Calculated properties

In the lab, FeS (P-62c) shows a volume of 15.10 Å³/atom (diffraction). r²SCAN gives FeS (No. 69) an average volume per atom of 19 Å³/atom.
r²SCAN gives Na3Fe2IrAs3 (No. 59) a ρ_calc of 5.93 g/cm3, a decomposition energy ΔE_d (compound minus competing phases) of 57 meV per atom, an E_coh of 3.53 eV/atom and a density of states at the Fermi level of 0.20 per eV per atom.
derived from the RPA on the volume (on r²SCAN's orbitals) gives BiInO3 (No. 2) a theoretical density from the RPA equilibrium volume of 8.48 g/cm3.
r²SCAN+rVV10 gives AgBi2SbO6 (P21/c) a ρ_calc of 8.87 g/cm3, a decomposition energy ΔE_d (compound minus competing phases) of 32 meV per atom and an E_coh of 4.11 eV/atom.
r²SCAN gives ZrTi2Si (I41/amd) a ΔE_f of -0.6 eV/atom.
r²SCAN+rVV10 gives Zn3SnO5 (No. 26) a net magnetization of 0.0 μB/atom.
r²SCAN predicts that Ge2MoO6 (Pbcn) has a ρ_calc of 6.38 g/cm3, a decomposition energy ΔE_d (compound minus competing phases) of 56 meV per atom and an E_coh of 5.24 eV/atom.
r²SCAN predicts that SrRu2S5 (No. 29) has an average volume per atom of 18 Å³/atom.
r²SCAN+rVV10 gives CuBi3 (No. 62) a ΔE_f of 0.1 eV/atom.
GGA-PBEsol gives the (10-15) facet of Ti5B4S3 (No. 187) a surface energy σ of 2.2 J/m^2.
r²SCAN predicts that Ti5W3In2 (No. 65) has a ΔE_f of -0.1 eV/atom.
r²SCAN predicts that YTiRuO6 (No. 163) has a decomposition energy ΔE_d (compound minus competing phases) of 0 meV per atom.
r²SCAN gives Co6B (No. 63) a net magnetization of 1.4 μB/atom.
r²SCAN predicts that Y2ZnGeO6 (No. 88) has a net magnetization of 0.0 μB/atom.
r²SCAN gives InRuO4 (P21/c) an elastic shear modulus of 82 GPa and an elastic modulus (E) of 218 GPa.
r²SCAN+U gives TiTc2O6 (No. 60) a net magnetization of 0.0 μB/atom.